* K2Ag3Au3Se4 (space group #164): HSE06 volume 31 Å³ per atom
* orthorhombic LaMnO3: r2SCAN+U volume 12 Å³ per atom [observed: volume 12.12 Å³/atom (diffraction)]
* ThSnI6 (space group #163): r2SCAN+rVV10 volume 43 Å³ per atom
* NaSrGdCl6 (space group #143): r2SCAN+rVV10 volume 23 Å³ per atom